At the GLLB-SC level, AlCaSiH (space group P3m1) ((0001) plane strained biaxially by -2%) shows a mean electron mass of 0.35 electron masses.
According to DFT (LDA), WBeO4 (space group F-43m) has a mean electron mass of 2.56 electron masses.
At the DFT-PBE level, dolomite MgCaC2O6 shows a mean electron mass of 2.12 electron masses.
At the DFT (LDA) level, B2NP (space group P-4m2) shows a mean electron mass of 0.24 electron masses.
At the vdW-DF-cx level, ordered Ge0.5Si0.5C (space group P-4m2) shows a mean electron mass of 0.30 electron masses.
At the GLLB-SC level, cubic BAs (space group F-43m) (P = 2.5 GPa) shows a mean electron mass of 0.29 electron masses.
At the GFN1-xTB (tight binding) level, w-BN (P = 10 GPa) shows a mean electron mass of 1.04 electron masses.
At the DFT-PBEsol level, MgZnSe2 (space group P3m1) shows a mean electron mass of 0.13 electron masses.
At the DFT (LDA) level, YKSe2 (space group R-3m) (at the lattice parameters of KYS2) shows a mean electron mass of 0.39 electron masses.
According to DFT (LDA), Ca3SbCl3 (space group Pm-3m) has a mean electron mass of 0.37 electron masses.
According to DFT-PBEsol, α-rhombohedral B ((0001) plane strained biaxially by -1%) (remark: doubtful) has a mean electron mass of 1.02 electron masses. Experimentally, unstrained B (β-rhombohedral, R-3m) has an electron mass of 4.5 m_e.
According to DFT-PBEsol, ordered Sc0.5Al0.5N (space group R3m) (+1.6% strain along the [1-100] axis, no transverse cell relaxation) (remark: doubtful) has a mean electron mass of 1.65 electron masses.
At the TASK level, cubic AlAs ([111] axis strained uniaxially by -3%) shows a mean electron mass of 0.31 electron masses. As measured, unstrained AlAs (F-43m) has an electron mass of 0.35 m_e (density-of-states, approximate).
According to DFT-PBEsol, ordered In0.5Al0.5N (space group R3m) ((0001) plane strained biaxially by +0.8%) has a mean electron mass of 0.13 electron masses.
At the WC level, rock-salt SrTe (space group Fm-3m) (-0.8% biaxial strain in the (001) plane) (remark: doubtful) shows a mean electron mass of 0.33 electron masses.
At the DFT (LDA) level, rock-salt MgSe shows a mean electron mass of 0.28 electron masses.
According to DFT (r2SCAN), cubic K3Sb (space group Fm-3m) has a mean electron mass of 0.16 electron masses.
According to RPBE, Si3GeO8 (space group Immm) has a mean electron mass of 0.46 electron masses.
According to DFT-PBE, rock-salt LiCl (space group Fm-3m) has a mean electron mass of 0.47 electron masses.
At the DFT-PBEsol level, cubic GaP (P = 1 GPa) shows a mean electron mass of 0.32 electron masses. Experimentally, GaP (F-43m) has an electron mass of 0.25 m_e (n-type, cyclotron mass, B along [100], pulsed-field cyclotron resonance).
At the PBEsol+D3(BJ) level, Mg2CaSb2 (space group P-3m1) shows a mean electron mass of 0.30 electron masses.
At the PBE+SOC level, cubic CdTe (space group F-43m) shows a mean electron mass of 0.05 electron masses. In the lab, CdTe (F-43m) shows an electron mass of 0.096 m_e.
According to GFN1-xTB (tight binding), 3C-SiC (space group F-43m) has a mean electron mass of 0.43 electron masses. Experimentally, SiC (F-43m) has an electron mass of 0.31 m_e (zincblende).
At the DFT-PBEsol level, rutile SnO2 (P = 1.5 GPa) shows a mean electron mass of 0.18 electron masses. Measurements on SnO2 (P42/mnm) at ambient pressure find an electron mass of 0.3 m_e (density-of-states).